DFT results

In the lab, Si (Fd-3m) shows a longitudinal speed of sound of 8433 m/s (diamond structure), a transverse speed of sound of 5.34 km/s and a Debye temperature of 640 K. r2SCAN+rVV10 predicts that diamond cubic Si (space group Fd3̄m, cubic) has a longitudinal sound speed of 9.03 km s⁻¹, a shear wave velocity of 5.42 km s⁻¹ and a Debye temp. of 654 K. When Cd (P63/mmc) is measured, the longitudinal speed of sound is 2800 m/s, or 2.8 km/s (typical value), the transverse speed of sound is 1.5 km/s (293 K, isotropic solid) and the Debye temperature is 209 K (A3). LDA gives hcp Cd a longitudinal sound speed of 3.34 km s⁻¹, a shear wave velocity of 1.70 km s⁻¹ and a Debye temp. of 205 K. Measurements on Sc3In (P63/mmc) find a Debye temperature of 343 K (from elastic constants, sound velocity). PBEsol predicts that hexagonal Sc₃In has a longitudinal sound speed of 5.17 km s⁻¹, a shear wave velocity of 2.99 km s⁻¹ and a Debye temp. of 351 K. r2SCAN+rVV10 gives rhombohedral Ni₃S₂ a longitudinal sound speed of 6.13 km s⁻¹, a shear wave velocity of 3.22 km s⁻¹ and a Debye temp. of 455 K. In experiments on Li2Pd3B (P4332), the Debye temperature is 228 K (calorimetric, specific heat). rVV10 gives Li₂Pd₃B (lithium palladium boride) (space group P4₃32, cubic) a longitudinal sound speed of 4.66 km s⁻¹, a shear wave velocity of 2.02 km s⁻¹ and a Debye temp. of 281 K. In experiments on LiF (Fm-3m), the longitudinal speed of sound is 7.32 km/s, the transverse speed of sound is 4.305 km/s (NaCl structure, polycrystal, derived from elastic constants and density, VRH average) and the Debye temperature is 740 K (value at 0 K). rVV10 predicts that LiF (lithium fluoride) (space group Fm3̄m, cubic) has a longitudinal sound speed of 7.36 km s⁻¹, a shear wave velocity of 4.42 km s⁻¹ and a Debye temp. of 719 K. As measured, BaMn2As2 (I4/mmm) has a Debye temperature of 246 K (tetragonal ThCr2Si2-type, calorimetric, low-temperature heat capacity). optB86b-vdW gives BaMn₂As₂ (barium manganese arsenide) (space group I4/mmm, tetragonal) a longitudinal sound speed of 4.00 km s⁻¹, a shear wave velocity of 2.33 km s⁻¹ and a Debye temp. of 275 K. LDA gives NaV₂O₄ (sodium vanadium oxide) (space group C2/c, monoclinic) a longitudinal sound speed of 6.40 km s⁻¹, a shear wave velocity of 3.37 km s⁻¹ and a Debye temp. of 482 K. In experiments on GaAs (F-43m), the longitudinal speed of sound is 5.24 km/s and the Debye temperature is 355 K (zincblende). r²SCAN gives cubic GaAs a longitudinal sound speed of 5.07 km s⁻¹ and a Debye temp. of 348 K. In the lab, IrSb3 (Im-3) shows a longitudinal speed of sound of 4.675 km/s (skutterudite, 298 K, ultrasonic), a transverse speed of sound of 2717 m/s (skutterudite, 298 K, ultrasonic) and a Debye temperature of 303 K (skutterudite). r2SCAN+D4 predicts that skutterudite IrSb₃ has a longitudinal sound speed of 4.72 km s⁻¹, a shear wave velocity of 2.75 km s⁻¹ and a Debye temp. of 310 K. rVV10 gives thiospinel CuRh₂S₄ a longitudinal sound speed of 5.31 km s⁻¹, a shear wave velocity of 2.48 km s⁻¹ and a Debye temp. of 320 K. As measured, Zr (P63/mmc) has a longitudinal speed of sound of 4650 m/s (hexagonal, 298 K), a transverse speed of sound of 2250 m/s (hexagonal, 298 K) and a Debye temperature of 290 K (calorimetric, limit T to 0 K). vdW-DF3-opt2 gives alpha-Zr a longitudinal sound speed of 4.62 km s⁻¹, a shear wave velocity of 2.21 km s⁻¹ and a Debye temp. of 259 K. Experiment gives Ca2CuO3 (Immm) a Debye temperature of 513 K (polycrystal, calorimetric, heat capacity fit). PBEsol gives Ca2CuO3 (space group Immm) a longitudinal sound speed of 7.01 km s⁻¹, a shear wave velocity of 3.96 km s⁻¹ and a Debye temp. of 559 K. When In4Se3 (Pnnm) is measured, the longitudinal speed of sound is 3.15 km/s (polycrystal, ultrasonic measurement), the transverse speed of sound is 1.81 km/s (polycrystal, ultrasonic measurement) and the Debye temperature is 198 K (from elastic constants, ultrasonic pulse-echo). PBE+D3 gives In₄Se₃ (indium selenide) (space group Pnnm, orthorhombic) a longitudinal sound speed of 3.08 km s⁻¹, a shear wave velocity of 1.71 km s⁻¹ and a Debye temp. of 186 K. Experimentally, Zr2Ni (I4/mcm) has a longitudinal speed of sound of 4.3 km/s (tetragonal CuAl2-type, 300 K, ultrasonic sound velocity), a transverse speed of sound of 1.801 km/s (tetragonal CuAl2-type, 300 K, ultrasonic sound velocity) and a Debye temperature of 221 K (calorimetric, ac calorimetry). BLYP predicts that C16 Zr₂Ni has a longitudinal sound speed of 4.29 km s⁻¹, a shear wave velocity of 1.36 km s⁻¹ and a Debye temp. of 167 K. In experiments on CuInTe2 (I-42d), the longitudinal speed of sound is 3.516 km/s (polycrystal, 295 K, ultrasonic pulse-echo), the transverse speed of sound is 1.853 km/s (polycrystal, 295 K, ultrasonic pulse-echo) and the Debye temperature is 195 K (chalcopyrite, calorimetric, 0 K value, low-temperature specific heat). vdW-DF3-opt2 predicts that CuInTe₂ (copper indium telluride) (space group I4̄2d, tetragonal) has a longitudinal sound speed of 3.48 km s⁻¹, a shear wave velocity of 1.79 km s⁻¹ and a Debye temp. of 189 K. In the lab, VSi2 (P6422) shows a longitudinal speed of sound of 8.757 km/s (ultrasonic), a transverse speed of sound of 5.535 km/s (ultrasonic) and a Debye temperature of 665 K (calorimetric, low-temperature specific heat). OFR2 predicts that hexagonal VSi₂ has a longitudinal sound speed of 9.11 km s⁻¹, a shear wave velocity of 5.74 km s⁻¹ and a Debye temp. of 811 K. As measured, Ge (Fd-3m) has a longitudinal speed of sound of 5.18 km/s (293 K), a transverse speed of sound of 3.18 km/s (298 K, quasi-isotropic) and a Debye temperature of 366 K (cubic, 300 K). MS2 gives diamond-cubic Ge (space group Fd3̄m, cubic) a longitudinal sound speed of 5.24 km s⁻¹, a shear wave velocity of 3.19 km s⁻¹ and a Debye temp. of 371 K. In the lab, MgO (Fm-3m) shows a longitudinal speed of sound of 9.709 km/s (rock salt, 293 K, Hill average of single-crystal constants, resonance), a transverse speed of sound of 6.014 km/s (rock salt, 300 K, Hill average of single-crystal constants, ultrasonic pulse) and a Debye temperature of 945 K (300 K, from elastic constants). optB86b-vdW gives periclase (MgO) a longitudinal sound speed of 9.57 km s⁻¹, a shear wave velocity of 5.97 km s⁻¹ and a Debye temp. of 924 K. Experimentally, V (Im-3m) has a longitudinal speed of sound of 6023 m/s (293 K), a transverse speed of sound of 2.785 km/s (polycrystal, ultrasonic) and a Debye temperature of 383 K (A2). BLYP gives bcc V a longitudinal sound speed of 5.56 km s⁻¹, a shear wave velocity of 1.52 km s⁻¹ and a Debye temp. of 164 K. vdW-DF3-opt2 predicts that scheelite LiYF₄ has a longitudinal sound speed of 5.64 km s⁻¹, a shear wave velocity of 2.82 km s⁻¹ and a Debye temp. of 407 K. In experiments on NaF (Fm-3m), the longitudinal speed of sound is 5.666 km/s (isotropic speed), the transverse speed of sound is 3.33 km/s (isotropic speed) and the Debye temperature is 488 K (rocksalt, calorimetric, low-temperature limit). vdW-DF2 predicts that rock-salt NaF has a longitudinal sound speed of 5.87 km s⁻¹, a shear wave velocity of 3.47 km s⁻¹ and a Debye temp. of 488 K. In the lab, Nb2AlC (P63/mmc) shows a longitudinal speed of sound of 7.125 km/s (polycrystal, ultrasonic speeds of sound), a transverse speed of sound of 4.306 km/s (polycrystal, ultrasonic speeds of sound) and a Debye temperature of 540 K (211 MAX phase, calorimetric). PBE+D3 predicts that Nb2AlC MAX phase (space group P63/mmc) has a longitudinal sound speed of 7.33 km s⁻¹, a shear wave velocity of 4.34 km s⁻¹ and a Debye temp. of 588 K. Measurements on Ir (Fm-3m) find a longitudinal speed of sound of 5.416 km/s (cubic, 0 K), a transverse speed of sound of 3.29 km/s (polycrystal) and a Debye temperature of 425 K (fcc, 0 K). AM05 predicts that fcc Ir has a longitudinal sound speed of 5.64 km s⁻¹, a shear wave velocity of 3.30 km s⁻¹ and a Debye temp. of 451 K. Experimentally, MgAl2O4 (Fd-3m) has a longitudinal speed of sound of 9.794 km/s (spinel, single crystal, 298 K, natural spinel disordered by heat treatment, isotropic average from single-crystal elastic constants, resonant ultrasound), a transverse speed of sound of 5.65 km/s (spinel, isotropic polycrystalline average) and a Debye temperature of 861.4 K (spinel, single crystal, 298 K, from elastic constants, Hill average from single-crystal elastic constants). rVV10 gives normal spinel MgAl₂O₄ a longitudinal sound speed of 9.50 km s⁻¹, a shear wave velocity of 5.32 km s⁻¹ and a Debye temp. of 812 K. In experiments on NbFeSb (F-43m), the Debye temperature is 375 K (polycrystal, calorimetric, C/T vs T² fit below 11 K). r²SCAN predicts that half-Heusler NbFeSb has a longitudinal sound speed of 5.87 km s⁻¹, a shear wave velocity of 3.21 km s⁻¹ and a Debye temp. of 409 K. AM05 predicts that CeNi2Al3 (space group P6/mmm) has a longitudinal sound speed of 6.17 km s⁻¹, a shear wave velocity of 3.64 km s⁻¹ and a Debye temp. of 477 K. In the lab, Bi (R-3m) shows a longitudinal speed of sound of 2.18 km/s (plate (bulk) velocity), a transverse speed of sound of 1.1 km/s (polycrystal, 293 K) and a Debye temperature of 120 K (approximate value). BLYP gives rhombohedral Bi (space group R3̄m, rhombohedral) a longitudinal sound speed of 1.66 km s⁻¹, a shear wave velocity of 0.877 km s⁻¹ and a Debye temp. of 67.8 K. In experiments on HfZn2 (Fd-3m), the Debye temperature is 289 K (cubic Laves phase, MgCu2 type, polycrystal, calorimetric, at 0 K, zero field). optB86b-vdW predicts that C15 HfZn₂ (space group Fd3̄m, cubic) has a longitudinal sound speed of 4.35 km s⁻¹, a shear wave velocity of 2.40 km s⁻¹ and a Debye temp. of 315 K. Experimentally, LiPd2Ge (Fm-3m) has a Debye temperature of 244 K (from the heat capacity's T³ term, on a polycrystal). r2SCAN+D3 predicts that Heusler LiPd₂Ge (space group Fm3̄m, cubic) has a longitudinal sound speed of 4.62 km s⁻¹, a shear wave velocity of 2.01 km s⁻¹ and a Debye temp. of 268 K. Experimentally, Lu (P63/mmc) has a longitudinal speed of sound of 2.765 km/s (293 K), a transverse speed of sound of 1.574 km/s (293 K) and a Debye temperature of 185 K (hcp). revPBE+D3 gives hexagonal close-packed Lu a longitudinal sound speed of 3.04 km s⁻¹, a shear wave velocity of 1.85 km s⁻¹ and a Debye temp. of 201 K. Measurements on FeS2 (Pa-3) find a longitudinal speed of sound of 8.1 km/s (pyrite, isotropic polycrystalline average), a transverse speed of sound of 5.45 km/s (pyrite) and a Debye temperature of 645 K (from Debye-type fit to thermal expansion). rev-vdW-DF2 gives pyrite FeS₂ a longitudinal sound speed of 8.30 km s⁻¹, a shear wave velocity of 5.25 km s⁻¹ and a Debye temp. of 727 K.